First-principles data

| Crystal | Space group | Case | Method | Remark | VBM depth below vacuum [eV] | experiment |
|---|---|---|---|---|---|---|
| scheelite-type potassium pertechnetate | - | (001) face, 9.4 Å thin film | HSE06 hybrid DFT | - | 8.8 | - |
| trigonal SnPbS2 | P-3m1, trigonal | (10-10) face, 4.7 Å thin film | r2SCAN meta-GGA | - | 4.9 | - |
| Bi2S2Se | - | 2D sheet | HISS | - | 7.2 | - |
| triclinic LiC2HO2 | P-1, triclinic | (110) face, 8.9 Å thin film | r2SCAN meta-GGA | - | 6.8 | - |
| orthorhombic zinc oxide | Pnma, orthorhombic | (001) face, 5.2 Å thin film | HSE06 hybrid DFT | - | 6.2 | ZnO (P63mc): ionisation energy 7.82 eV (photoemission threshold) |
| rhombohedral Zn2Hg2CdS5 | R3m, rhombohedral | (11-20) face, 8.0 Å thin film | r2SCAN meta-GGA | - | 6.1 | - |
| pyrite-type palladium pernitride | - | (110) face, 3.4 Å thin film | HLE17 | - | 5.6 | - |
| 2H delafossite CuYO2 | - | (11-20) face, 7.0 Å thin film | r2SCAN meta-GGA | - | 4.0 | - |
| rhombohedral ScRbS2 | R-3m, rhombohedral | (11-20) face, 5.7 Å thin film | HSE06 hybrid DFT | - | 4.7 | - |
| cubic thallium chloride | Fm-3m, cubic | (001) face, 12.7 Å thin film | TASK | - | 5.9 | - |
| Cu2SnS3 | Imm2 | (010) surface, 5.7 Å film | r2SCAN+SOC | - | 5.2 | Cu2SnS3 (Cc): ionisation energy 5.18 eV (powder, photoemission yield spectroscopy) |
| CdSnO3 | R3c | (11-20) surface, 5.5 Å film | PBEsol+D3 | - | 6.0 | - |
| tetragonal MnTl2SiSe4 | I-42m, tetragonal | (100) face, 4.0 Å thin film | DFT (PBEsol) | not the ground state | 4.8 | - |
| rock-salt radium oxide | - | (110) face, 10.0 Å thin film | DFT (PBEsol) | - | 2.4 | - |
| hexagonal ScLuY2O6 | P-6m2, hexagonal | (11-20) face, 7.2 Å thin film | r2SCAN+D3(BJ)-ATM | - | 4.8 | - |
| tetragonal ordered Hg0.5Zn0.5O | I-42d, tetragonal | (110) face, 3.5 Å thin film | HSE06 hybrid DFT | - | 7.1 | - |
| MoO2Cl2 | - | sheet | HSE12s | - | 9.2 | - |
| trigonal cesium hexafluoroplatinate(IV) | P-3m1, trigonal | (11-20) face, 12.4 Å thin film | HSE06 hybrid DFT | - | 7.5 | - |
| tetragonal InTl4Br5 | I4/m, tetragonal | (100) face, 20.7 Å thin film | DFT-LDA | - | 5.5 | - |
| orthorhombic scandium tantalate | Pmn2_1, orthorhombic | (100) face, 3.9 Å thin film | rMS-RPBEl | - | 7.5 | - |
| RbTmO2 | R-3m | (11-20) surface, 3.4 Å film | HSE06 hybrid DFT | - | 4.7 | - |
| ZrSnS4 | P21/m | sheet, 1 layer | HSE06+D3 | - | 7.3 | - |
| monoclinic Bi2Sb4Se4Te5 | Cm, monoclinic | 2D sheet, N = 2 layers | PBEsol+D3(BJ) | doubtful | 4.8 | - |
| monoclinic lead selenate | - | (001) face, 7.0 Å thin film | HISS+SOC | - | 9.0 | - |